Computed values

Crystal & Symmetry & Case & Functional & Result & measured \\
\hline
Mg₂PbS₃ (magnesium lead sulfide) & P-3m1 & - & HSE & theoretical E_g^dir 2.627 eV & - \\
Mg1 Se1 Te2 Zn2 & Imm2 & at the lattice parameters of CdZn₂SeTe₂ & GGA-PBEsol & theoretical E_g^dir 1.465 eV & - \\
MgHgS₂ (magnesium mercury sulfide) & C2/m & at the lattice parameters of MgHgSe₂ & evGW@r²SCAN & theoretical E_g^dir 3.654 eV & - \\
MgZn₃O₄ (magnesium zinc oxide) & P-43m & ε_[001] = -1.5%, uniaxial & mTASK & theoretical E_g^dir 2.826 eV & MgZn3O4 (alloy, P63mc): band gap 3.83 eV (film, optical absorption) \\
AgCuIn₂Se₄ (silver copper indium selenide) & I-4 & applied [001]–[100] shear of +4.5% & HISS & theoretical E_g^dir 1.278 eV; E_strained − E_unstrained 4.771 meV atom⁻¹; shear stress τ 1.302 GPa & AgCuIn2Se4 (alloy, I-42d): band gap 1.09 eV (film, 300 K, optical transmission) \\
Mg6GeO8 & Fm-3m & at 3 GPa & evGW0@r²SCAN & theoretical E_g^dir 7.610 eV & - \\
CdThF₆ (cadmium thorium fluoride) & Fm-3m & at the lattice parameters of CaThF₆ & r²SCAN+D3(BJ) & theoretical E_g^dir 6.926 eV & - \\
MoCl₆ (molybdenum chloride) & P-31m & 2 GPa & r²SCAN+D3(BJ) & theoretical E_g^dir 1.015 eV & - \\
Ga2AlSb3 & P3m1 & - & r²SCAN0 & theoretical E_g^dir 1.738 eV & - \\
VNbO₅ (vanadium niobium oxide) & P4/nmm & - & MN12-SX & theoretical E_g^dir 3.308 eV & - \\
C3 Ge1 Si4 & I-42m & - & HSE & theoretical E_g^dir 0.853 eV & - \\
CaMg2P2 & P-3m1 & - & B3PW91 & theoretical E_g^dir 3.574 eV & - \\